Simulation summary

rigid-ion Morse (force field) run on ordered Ge0.75Si0.25O2 (space group R-3, #148), -2% biaxial strain in the (10-10) plane finished: V/N = 8.5 Å3/atom
DFT (r2SCAN) run on ordered In0.4Ga0.6N (space group R3m, #160) finished: calculated lowest direct bandgap = 0.513 eV [observed: In0.4Ga0.6N (alloy, P63mc): band gap = 2.05 eV (film, optical transmission)]
PET-MAD-S 1.6+D3(BJ) (machine-learned potential) run on Ge2O3H2 (space group R-3, #148), +0.75% shear strain between [11-20] and [1-100] finished: E(ε) − E(0) = 0.006 meV atom⁻¹, τ_shear = 0.035 GPa
DFT-LDA run on ordered In0.25Ga0.75Se0.75S0.25 (space group P3m1, #156), +0.8% biaxial strain in the (0001) plane finished: V/N = 24.2 Å3/atom
DFT (PBEsol) run on Ti2LaNaO6 (space group P4/mmm, #123), +1.6% uniaxial strain along [110] finished: calculated energy band gap = 1.87 eV
GFN1-xTB (tight binding) run on W3ZrS3Se5 (space group P3m1) (remark: without LO-TO splitting) finished: maximum zone-center phonon frequency (no LO-TO splitting) = 400 1/cm
GW (G0W0@LDA) run on CsCl-type CsI (space group Pm-3m, #221), -3.6% biaxial strain in the (110) plane, other dimensions held finished: calculated energy band gap = 5.61 eV [observed: unstrained CsI (B2 (CsCl-type), Pm-3m): band gap = 6.3 eV]
PET-OMat-S (machine-learned potential) run on NiMn2Fe (space group P4/mmm, #123) (remark: not the ground state) finished: bulk modulus B = 80 GPa
DFT (PBE) run on ordered Sn0.5Ge0.25Si0.25O2 (space group Pmmm, #47) finished: conduction-band effective mass = 0.20 m_0
hybrid DFT (HSE06) run on HgZnS2 (space group P3m1) finished: calculated energy band gap = 1.52 eV
MACE-MPA-0 (machine-learned potential) run on Ni8CN (space group P4/mmm, #123) finished: bulk modulus B = 217 GPa
GW (G0W0@PBE) run on HfSiN2O (space group P2_1, #4) finished: calculated lowest direct bandgap = 4.962 eV
Stillinger-Weber (force field) run on ordered Hg0.5Zn0.5Se (space group P3m1, #156), -1% uniaxial strain along [0001] finished: V/N = 25.2 Å3/atom
DFT (PBE) run on NbSnSe4, sheet, on the lattice of NbSnS4 finished: work function Φ = 5.17 eV
DFT (r2SCAN) run on NbZr3N4 (space group P4/mmm, #123) finished: N(E) within ~0.4 eV of E_F = 0.374 states/eV per atom
rigid-ion Morse (force field) run on brookite TiO2 (space group Pbca, #61), +2.4% biaxial strain in the (001) plane finished: E(ε) − E(0) = 13.87 meV atom⁻¹, average in-plane stress (tensile positive) = 8.370 GPa